DFT results

C<sub>16</sub>H<sub>16</sub>N<sub>2</sub>Se<sub>4</sub> in #2 by r2SCAN meta-GGA (remark: doubtful: it includes the strain energy of another functional's geometry) -> enthalpy of formation 0.03 eV atom⁻¹
SrRhO<sub>3</sub> in #194 by GGA-PBEsol -> enthalpy of formation -1.72 eV atom⁻¹
NaCdBr3 in R-3 by HSE06 hybrid DFT (remark: doubtful: it includes the strain energy of another functional's geometry) -> enthalpy of formation -1.32 eV atom⁻¹
PrAuAl3 in I4mm by GGA-PBEsol -> enthalpy of formation -0.59 eV atom⁻¹
TiGaH6 in R-3m by GGA-PBEsol -> enthalpy of formation 0.15 eV atom⁻¹
Co<sub>3</sub>Ir<sub>3</sub>Al<sub>5</sub>Ge in #35 by GGA-PBEsol -> enthalpy of formation -0.67 eV atom⁻¹
In6CN2 in C2/m by BLYP (remark: doubtful: it includes the strain energy of another functional's geometry) -> enthalpy of formation 0.57 eV atom⁻¹
ZnMnO<sub>3</sub> in #63 by GGA-PBEsol -> enthalpy of formation -1.42 eV atom⁻¹
cubic Sr₂WCdO₆ by GGA-PBEsol -> enthalpy of formation -2.38 eV atom⁻¹
WO2 in I41/amd by RPA@r2SCAN -> enthalpy of formation -1.80 eV atom⁻¹; vs lab value: WO2 (P21/c): formation enthalpy -589.6 kJ/mol (298 K, Kubaschewski thermochemical tables)
HfW<sub>2</sub>TaC<sub>4</sub> in #12 by RPA@r2SCAN -> enthalpy of formation -0.40 eV atom⁻¹
PbNb<sub>6</sub>O<sub>16</sub> in #38 by HSE06 hybrid DFT -> enthalpy of formation -2.61 eV atom⁻¹